compound & symmetry & system & functional & remark & highest-frequency Γ mode without LO–TO splitting [cm⁻¹] & experiment \\
\hline
LiF & - & +1% (001) biaxial strain & PBE & without LO-TO splitting & 298 & unstrained LiF (Fm-3m): highest zone-centre phonon = 305.2 cm⁻¹ \\
SnGeSe4 & P-421m & - & PBEsol & without LO-TO splitting & 209 & - \\
MoAl3 & I4/mmm, #139 & - & PBE & without LO-TO splitting & 368 & - \\
PbSnSTe & C2/m & - & PET-MAD-S 1.6 (machine-learned potential) & without LO-TO splitting & 158 & - \\
HgTe & P6_422, #181 & - & PBE & without LO-TO splitting & 134 & HgTe (zinc blende, F-43m): highest zone-centre phonon = 116 cm⁻¹ (film, 1.5 K, resonant Raman scattering) \\
Al4Ga3Sb5As2 & R3m, #160 & - & PET-OMat-S (machine-learned potential) & without LO-TO splitting & 324 & - \\
In6GaPAs6 & Imm2, #44 & - & SevenNet-0+D3(BJ) (machine-learned potential) & without LO-TO splitting & 303 & - \\
InTe & P6_3/mmc, #194 & -3.6% (0001) biaxial strain, out-of-plane dimension fixed & PBEsol+D3(BJ) & without LO-TO splitting & 233 & - \\
Ga7NSb6 & R3m & - & PET-OMat-S (machine-learned potential) & without LO-TO splitting & 543 & - \\
MgZn3O4 & Pmm2, #25 & under 5 GPa & PBEsol & without LO-TO splitting & 581 & - \\
HfTiS4 & P2/m, #10 & - & PBE+D3(BJ) & without LO-TO splitting & 347 & - \\
C & - & sheet & PBE & without LO-TO splitting & 1568 & - \\